{"formula": "YScAlIn3Te6", "sg": "C2", "case": "C2 order with 53% unlike pairs", "xc": "r2SCAN", "V/N [A^3/atom]": 31.1}
{"formula": "L10 NiFe", "measured": "Fe0.5Ni0.5 (alloy, Fm-3m): ordered moment = 2.6 μB (for Fe, neutron diffraction and magnetometry)", "xc": "PBEsol", "near-Fermi-level density of states (DOS, window half-width ≈ 0.2 eV) [states/eV per atom]": 0.636, "mean Fermi velocity ⟨vF⟩ [10⁵ m/s]": 4.494, "spin polarization near the Fermi level [%]": -29.70, "max. atomic spin moment ms [μB]": 2.523}
{"formula": "Ba2Si3O8", "sg": "P21", "case": "-1.5% biaxial strain in the (001) plane", "measured": "unstrained Ba2Si3O8 (P21): volume = 15.67 Å³/atom (diffraction)", "xc": "r2SCAN+D3(BJ)-ATM", "V/N [A^3/atom]": 15.3}
{"formula": "C8H10N2", "sg": "P21/c", "case": "at 8 GPa", "xc": "G0W0+BSE", "exciton binding energy (lowest direct state) [eV]": 1.405, "energy of the first bright exciton [eV]": 6.648, "refractive index at 589 nm including excitonic effects": 1.781}
{"formula": "alpha-NiMoO4", "case": "+0.8% biaxial strain in the (100) plane", "xc": "r2SCAN", "net magnetic moment μ [Bohr magnetons per atom]": 0.33}
{"formula": "potassium samarium selenide (KSmSe2)", "sg": "R-3m", "xc": "r2SCAN", "near-Fermi-level density of states (DOS, window half-width ≈ 0.2 eV) [states/eV per atom]": 1.264, "mean Fermi velocity ⟨vF⟩ [10⁵ m/s]": 0.462, "spin polarization near the Fermi level [%]": 99.41, "max. atomic spin moment ms [μB]": 5.062}
{"formula": "CSe", "sg": "P213", "xc": "HSE06+D3", "C11 [GPa]": 2.95, "C12 [GPa]": 3.62, "C44 [GPa]": 1.50}
{"formula": "lithium lead fluoride (Li2PbF6)", "sg": "R3", "xc": "PBEsol", "bulk modulus B [GPa]": 31}